{"formula": "RbTlI2", "sg": "No. 166", "xc": "LDA", "calculated widest DOS gap near the Fermi level EF [eV]": 2.840, "calculated energy gap between occupied and unoccupied states [eV]": 2.840}
{"formula": "Sc3GaAlN5", "sg": "R3m", "case": "C substituting for N (site 4 of 5), 1 in 20", "xc": "HSE06", "calculated widest DOS gap near the Fermi level EF [eV]": 1.498, "calculated energy gap between occupied and unoccupied states [eV]": 0.000}
{"formula": "In4Al3P3As4", "sg": "No. 1", "xc": "HISS", "calculated widest DOS gap near the Fermi level EF [eV]": 1.589, "calculated energy gap between occupied and unoccupied states [eV]": 1.589}
{"formula": "Ca2SnS4", "sg": "No. 55", "case": "neutral S vacancy (V_S) (next to 4 Ca and 1 Sn), 28-site supercell", "measured": "undoped Ca2SnS4 (orthorhombic): band gap 2.32 eV", "xc": "HSE06", "calculated widest DOS gap near the Fermi level EF [eV]": 0.922, "calculated energy gap between occupied and unoccupied states [eV]": 0.922}
{"formula": "HfTiGe2O8", "sg": "Pm", "case": "S substituting for O (site 1 of 8), 12.5% S", "xc": "HISS+SOC", "calculated widest DOS gap near the Fermi level EF [eV]": 2.504, "calculated energy gap between occupied and unoccupied states [eV]": 2.504}
{"formula": "Li2BiSbTe4", "sg": "No. 10", "xc": "HSE06", "calculated widest DOS gap near the Fermi level EF [eV]": 1.300, "calculated energy gap between occupied and unoccupied states [eV]": 1.300}
{"formula": "Pb5Cd2Se2Te5", "sg": "No. 8", "case": "Sb at the Te position (Sb_Te) (site 4 of 5), 1 out of 15", "xc": "LDA", "calculated widest DOS gap near the Fermi level EF [eV]": 0.201, "calculated energy gap between occupied and unoccupied states [eV]": 0.000}
{"formula": "Ag3HfF7", "sg": "No. 8", "xc": "DD-r²SCANH", "calculated widest DOS gap near the Fermi level EF [eV]": 5.354, "calculated energy gap between occupied and unoccupied states [eV]": 5.354}
{"formula": "thortveitite-type Mn2P2O7", "sg": "No. 12", "case": "Bi at the Mn position (Bi_Mn), 1 out of 8", "xc": "LDA", "remark": "not the ground state; doubtful", "calculated widest DOS gap near the Fermi level EF [eV]": 0.624}
{"formula": "HfZr3S4Se4", "sg": "No. 143", "case": "Sb at the S position (Sb_S) (next to 1 Hf and 2 Zr), 1 out of 12", "xc": "DD-RSH-CAM", "remark": "doubtful", "calculated widest DOS gap near the Fermi level EF [eV]": 0.542, "calculated energy gap between occupied and unoccupied states [eV]": 0.542}
{"formula": "Li2O", "sg": "No. 225", "case": "Cd at the Li position (Cd_Li), 3.85% Cd-doped", "measured": "undoped Li2O (Fm-3m): band gap 8.0 eV", "xc": "evGW@r²SCAN", "remark": "doubtful: the cells may differ in a second way, such as a distortion that only some of them made, so their differences needn't come from the stated change", "calculated widest DOS gap near the Fermi level EF [eV]": 3.059, "calculated energy gap between occupied and unoccupied states [eV]": 2.479}
{"formula": "Ga2AlPSb2", "sg": "No. 119", "xc": "evGW0@r²SCAN", "calculated widest DOS gap near the Fermi level EF [eV]": 1.014, "calculated energy gap between occupied and unoccupied states [eV]": 1.014}